| Crystal | Symmetry | Case | Functional | Remark | Result | expt. |
|---|---|---|---|---|---|---|
| ordered Sn$_{0.75}$Ge$_{0.25}$Se | Pm, No. 6 | under uniaxial strain of -1.5% in the [010] direction | DD-RSH-CAM | - | computed band gap E$_g$ 0.8 eV | - |
| YAgSe2 | C2/m | - | WC | doubtful: it includes the strain energy of another functional's geometry | heat of formation -1.2 eV/atom | - |
| Sr$_8$PtAu | C2/m, No. 12 | - | DFT-HSE06 | - | volume per atom 48 A^3/atom | - |
| fluorite-type AuIn$_2$ | - | under uniaxial strain of +0.8% in the [111] direction | DFT-PBEsol | - | volume per atom 23 A^3/atom | unstrained AuIn2 (Fm-3m): volume 22.91 Å³/atom (diffraction) |